Lattice constant a: theory against experiment

### XA-type Fe2CoSi
| source | value | notes |
|---|---|---|
| GGA-PBE | 5.603 Å | calculated |
| PBE0 | 5.712 Å | calculated |
| r²SCAN | 5.566 Å | calculated |
| experiment | 5.64 Å | polycrystal, 295 K, powder X-ray diffraction |

### TbPo (Fm-3m)
| source | value | notes |
|---|---|---|
| GGA-PBEsol | 6.331 Å | calculated |
| experiment | 6.254 Å | X-ray diffraction |

### LiSrVF6 (P-31c)
| source | value | notes |
|---|---|---|
| PBE+U | 5.304 Å | calculated |
| experiment | 5.202 Å | LiCaAlF6 type |

### Ba3Ti2MnO9 (P63/mmc)
| source | value | notes |
|---|---|---|
| PBE+U | 5.734 Å | calculated |
| experiment | 5.74 Å | hexagonal BaTiO3 type |

### BaPt (P63/mmc)
| source | value | notes |
|---|---|---|
| GGA-PBEsol | 5.003 Å | calculated |
| r²SCAN | 5.073 Å | calculated |
| experiment | 5.057 Å | 293 K, diffraction |

### Chevrel-phase NaMo6Se8
| source | value | notes |
|---|---|---|
| GGA-PBEsol | 9.474 Å | calculated |
| r²SCAN | 9.708 Å | calculated |
| experiment | 9.572 Å | 300 K, diffraction |

### ilmenite CdTiO3
| source | value | notes |
|---|---|---|
| HSE | 5.241 Å | calculated |
| GGA-PBEsol | 5.242 Å | calculated |
| GGA-PBE | 5.303 Å | calculated |
| experiment | 5.234 Å | ilmenite, powder |
| experiment | 5.248 Å | ilmenite, low-temperature form |
| experiment | 5.26 Å | E2_2 (ilmenite type) |

### Mo3S3I (R-3)
| source | value | notes |
|---|---|---|
| r²SCAN | 9.744 Å | calculated |
| experiment | 9.64 Å | - |

### CsMnBi (P4/nmm)
| source | value | notes |
|---|---|---|
| r²SCAN | 4.891 Å | calculated |
| experiment | 4.843 Å | powder, 8.5 K, neutron diffraction |
| experiment | 4.876 Å | 295 K, neutron powder diffraction |

### famatinite Cu3SbS4 (I-42m)
| source | value | notes |
|---|---|---|
| r²SCAN | 5.371 Å | calculated |
| GGA-PBEsol | 5.342 Å | calculated |
| experiment | 5.38 Å | famatinite |
| experiment | 5.384 Å | famatinite, tetragonal |
| experiment | 5.382 Å | powder X-ray diffraction |
| experiment | 5.385 Å | diffraction |

### cubic RbNiF3
| source | value | notes |
|---|---|---|
| GGA-PBE | 4.125 Å | calculated |
| r²SCAN | 4.059 Å | calculated |
| GGA-PBEsol | 4.037 Å | calculated |
| experiment | 4.07 Å | 3C perovskite, X-ray diffraction |
| experiment | 4.074 Å | - |
| experiment | 4.077 Å | cubic perovskite, metastable high-pressure phase |

### LiMgPdSn-type CrFeCoGe
| source | value | notes |
|---|---|---|
| GGA-PBEsol | 5.637 Å | calculated |
| r²SCAN | 5.674 Å | calculated |
| experiment | 5.77 Å | 295 K, X-ray diffraction |
| experiment | 5.771 Å | polycrystal, XRD |

### ThCr2Si2-type BaPd2As2 (I4/mmm)
| source | value | notes |
|---|---|---|
| HSE | 4.505 Å | calculated |
| DFT-LDA | 4.409 Å | calculated |
| PBE0 | 4.495 Å | calculated |
| experiment | 4.489 Å | ThCr2Si2-type tetragonal, single crystal, 300 K, powder X-ray diffraction |
| experiment | 4.486 Å | high-temperature form, ThCr2Si2 type |

### Y3Ni13B2 (P6/mmm)
| source | value | notes |
|---|---|---|
| GGA-PBE | 4.939 Å | calculated |
| GGA-PBEsol | 4.875 Å | calculated |
| experiment | 4.952 Å | 298 K |
| experiment | 4.958 Å | 298 K |
| experiment | 4.959 Å | 233 K, neutron powder diffraction |

### ScTlTe2 (R-3m)
| source | value | notes |
|---|---|---|
| r²SCAN | 4.259 Å | calculated |
| GGA-PBE | 4.272 Å | calculated |
| experiment | 4.213 Å | powder |

### Li8PtO6 (R-3)
| source | value | notes |
|---|---|---|
| HSE | 5.378 Å | calculated |
| GGA-PBEsol | 5.405 Å | calculated |
| experiment | 5.415 Å | X-ray diffraction |